[DFT-r2SCAN] monoclinic ordered Ba0.5Sr0.5AgSb0.75As0.25 [#8]: cell volume per atom = 29.2 Å³ per atom
[HSEsol] infinite-layer SrCuO2, +0.75% uniaxial strain along [100]: cell volume per atom = 12.8 Å³ per atom
[PET-OMAD-S (machine-learned potential)] ScHfN [P-6m2]: cell volume per atom = 15.1 Å³ per atom
[rev-vdW-DF2] tetragonal ordered Hf0.5Zr0.5Au [#99]: cell volume per atom = 19.6 Å³ per atom
[DFT-HSE06] Ca3SiO [Pm-3m]: cell volume per atom = 20.8 Å³ per atom; vs experimental value: Ca3SiO (Pnma): volume = 20.98 Å³/atom (diffraction)
[optB88-vdW] monoclinic HfSe3 [#11]: cell volume per atom = 24.1 Å³ per atom
[WC] cubic Y6InSnC2 [#225]: cell volume per atom = 22.8 Å³ per atom
[MACE-MPA-0 (machine-learned potential)] cubic HfNiZn2 [#216]: cell volume per atom = 14.9 Å³ per atom
[PET-MAD-S 1.6 (machine-learned potential)] monoclinic Pb5GeTe6 [#12]: cell volume per atom = 33.7 Å³ per atom
[TPSS] cubic RhPt [#221]: cell volume per atom = 14.9 Å³ per atom
[DFT (LDA)] trigonal Ta5W [#164], at 4 GPa: cell volume per atom = 16.4 Å³ per atom
[SevenNet-l3i5 (machine-learned potential)] rhombohedral ordered Ge0.625Sn0.375 [#160]: cell volume per atom = 27.8 Å³ per atom
[SOGGA] monoclinic ordered Mo0.5W2.5RuCN [#5]: cell volume per atom = 11.9 Å³ per atom
[DFT-HSE06] trigonal ordered In0.25Ga0.75P0.75Sb0.25 [#156], at 1 GPa: cell volume per atom = 23.4 Å³ per atom
[DFT-HSE06] hexagonal LaPdSn [#194]: cell volume per atom = 25.0 Å³ per atom
[DFT (LDA)] tetragonal Mg3SeTe2 [#119]: cell volume per atom = 30.2 Å³ per atom